First-principles data

Crystal, Symmetry, System, Theory, Remark, Result, measured
ZrSi3N4, "R-3m, #166", -, SevenNet-l3i5 (machine-learned potential), -, volume 9.1 Å^3/atom, -
MgZnO2, R-3m, -, optB88-vdW, -, calculated smallest direct gap 2.896 eV, "MgZnO2 (alloy, P63mc): band gap = 4.5 eV (film)"
IrRhAl2, "P4/mmm, #123", (001) plane strained biaxially by +1%, DFT (PBEsol), -, density of electronic states g(E) within roughly 0.2 eV on either side of the Fermi level 0.282 states/eV per atom; mean magnitude of the group velocity on the Fermi surface 4.395 10⁵ m/s; strain energy per atom 3.047 meV/atom; average in-plane stress (tensile positive) 3.768 GPa, -
NaCl-type cadmium sulphide, -, -, SevenNet-0 (machine-learned potential), doubtful: it includes the strain energy of another functional's geometry, energy difference ΔE with respect to the wurtzite phase 128.3 meV/atom, -